[TM] TiMoCN (Pmm2): E_f = -0.62 eV per atom
[PBEsol] Ni5Sn (R32): volume = 11.8 Å^3/atom
[r2SCAN] Cu₂GaScS₄ (I4̄2m, no. 121): direction-averaged hole mass mh (harmonic mean) = 1.300 m₀
[HSE06] Ti₃Ni₂Ga (P4/mmm, no. 123): electronic DOS in a window of about ±0.4 eV centered on the Fermi energy = 0.667 states/eV per atom
[PBEsol] LiHSe (R3m, no. 160): calculated min. direct gap = 2.798 eV
[PBEsol] cubic antiperovskite Ca₃NSb: lowest q = 0 optical phonon frequency ν_opt (minus sign if imaginary) = 108.2 1/cm, lattice thermal conductivity at 300 K, averaged over x, y and z = 6.354 W m⁻¹ K⁻¹, isotropic average of the lattice thermal conductivity tensor at 300 K in the absence of isotopic disorder = 6.459 W m⁻¹ K⁻¹
[r2SCAN+rVV10] AuPt₃ (Pmmm, no. 47): E_f = 0.05 eV per atom
[WC] Ca₃PBr₃ (Pm3̄m, no. 221), uniaxially strained by -0.5% along [001]: volume = 27.9 Å^3/atom
[r2SCAN] HfAuAl (F-43m) (remark: doubtful: two programs disagree under PBEsol): volume = 20.2 Å^3/atom
[LDA] Ag₂CO₃ (P2₁/m, no. 11), at a pressure of 2.5 GPa: volume = 11.2 Å^3/atom; vs measured: Ag2CO3 (P21/m) at ambient pressure: volume = 12.57 Å³/atom (diffraction)
[SG4] ZrTiPt₂Cu₂In₂ (P4̄m2, no. 115): electronic DOS in a window of about ±0.2 eV centered on the Fermi energy = 0.411 states/eV per atom
[HISS] Au₂Cu₂TiS₄ (I4̄2m, no. 121), same cell size and shape as Ag₂Cu₂TiS₄: calculated min. direct gap = 2.653 eV